compound; symmetry; system; measured; functional; remark; result
Mn1 O7 Ru1 Sr3; #107; -; -; r²SCAN; -; enthalpy of formation -2.46 eV atom⁻¹
Cu3PSe4 (copper selenophosphate); #31; -; band gap = 1.35 eV (optical band gap); DD-r2SCANH with spin-orbit coupling; -; computed band gap 0.79 eV
As1 Ga36 N35; #156; -; -; r2SCANh; -; magnetic moment 0.00 μB per atom
Ac2 In1 Te1; #63; -; -; r²SCAN; -; "theoretical density 7.74 g/cm³; ΔE vs. competing phases 6 meV per atom; cohesive energy 4.14 eV atom⁻¹; N(EF) 0.34 per eV per atom"
Ag2In2TeS3; C2; -; -; r²SCAN; -; high-frequency dielectric constant ε∞ (r2SCAN) 7.42
PrNiSn2; Cmcm; -; -; r²SCAN; -; bulk modulus B 85 GPa
Ni8 Zn1; #162; -; -; r2SCAN+rVV10; -; computed band gap 0.00 eV
Ga7 Mo8 Ni1 O32; #42; -; -; r2SCAN+U; -; magnetic moment 0.00 μB per atom
AgSb3; R-3m; -; -; r2SCAN+rVV10; -; magnetic moment 0.00 μB per atom
β-GaSe; P63/mmc; (0001) surface; "GaSe (P-6m2): ionisation energy = 5.4 eV (ultraviolet photoemission in ultrahigh vacuum); GaSe (phase not stated): electron affinity = 3.35 eV"; r2SCAN+rVV10; -; "semilocal EA 3.86 eV; semilocal IP 5.13 eV"
Ta11NiSi24; C2; (11-2) surface, no spin; -; r²SCAN; -; surface energy σ 1.95 J/m^2
Hf7 Nb1 O56 P16; #1; -; -; r²SCAN; -; "theoretical density 3.86 g/cm³; ΔE vs. competing phases 1 meV per atom; cohesive energy 6.14 eV atom⁻¹"
GdTe3 (gadolinium tritelluride); #63; -; -; optB86b-vdW; -; energy cost of exfoliation per unit area (ΔE_exf) 25.6 meV/Å²
stannite CuZn2GaSe4; I-42m; -; -; the study of doping limits (r2SCAN, against HSE06's band edges); -; "upper limit of the Fermi level under n-type doping, measured down from the CBM 0.54 eV; p-type doping limit above the VBM 0.26 eV; lower of the two doping limits, each measured into the gap from its band edge 0.26 eV"
Ni(SCN)2 (nickel(II) thiocyanate); #12; -; -; r2SCAN+rVV10; -; "modulus of rigidity (G) 16 GPa; elastic modulus 42 GPa"
Ge2 K1 Pt1; #63; -; -; r²SCAN; -; "theoretical density 6.75 g/cm³; ΔE vs. competing phases 16 meV per atom; cohesive energy 3.96 eV atom⁻¹; N(EF) 0.34 per eV per atom"
hcp scandium(10-13) slab; #194; -; -; r²SCAN; -; surface energy σ 1.39 J/m^2
Ba15 F24 Mn1 O4; #8; -; -; PBE0; -; V/N 21.0 Å^3/atom
Bi24PtSb7S48; P1; -; -; r2SCAN+rVV10; the magnetic order is undecided; "site magnetic moment (max.) 0.35 Bohr magnetons; saturation magnetic polarisation Js 0.01 T; energy of the lowest non-ferromagnetic order relative to the ferromagnetic state 0.0 meV per magnetic atom"
Al9 Ca3 Pd2(011) slab; #71; -; -; r2SCAN+rVV10; perhaps lowered by a distortion; surface energy σ 1.32 J/m^2
Cs8 F48 H8 Hg7 Rh1; #8; -; -; r²SCAN; -; bulk modulus B 17 GPa
Ag1 O6 V2(011) slab; #2; -; -; r²SCAN; -; surface energy σ 0.46 J/m^2
Cu1 K2 Te4 V1; #70; -; -; r²SCAN; -; magnetic moment 0.00 μB per atom
Ca2 Cl5 Tl1; #63; -; -; r2SCAN+rVV10; -; V/N 28.5 Å^3/atom
Hf1 Re1 Ta1(121) slab; #74; -; -; r²SCAN; -; surface energy σ 2.97 J/m^2
Br1 Ca4 H1 N2; #166; -; -; r²SCAN; -; bulk modulus B 58 GPa
B1 Ga1 O4 Sn1; #62; -; -; HSE06; -; "computed direct band gap 4.06 eV; computed band-gap energy (incl. SOC) 3.95 eV"
In2TeSe4; I4/m; -; -; DD-RSH-CAM with spin-orbit coupling; -; computed band gap 2.19 eV
La2Au17; R-3m; -; -; r²SCAN; -; "theoretical density 15.98 g/cm³; ΔE vs. competing phases 26 meV per atom; cohesive energy 3.78 eV atom⁻¹; N(EF) 0.40 per eV per atom"
In1 La12 O48 Y11; #8; -; -; r²SCAN; -; "theoretical density 5.77 g/cm³; ΔE vs. competing phases 41 meV per atom; cohesive energy 6.29 eV atom⁻¹"
As1 Cu3 S1 Se3(010) slab; #8; -; -; r²SCAN; on (010), next to Se; final-state energy for CH4 dissociation onto adjacent sites (r2SCAN) 0.50 eV
O88 Sr7 Ta32 Zn1; #149; -; -; r²SCAN; -; magnetic moment 0.00 μB per atom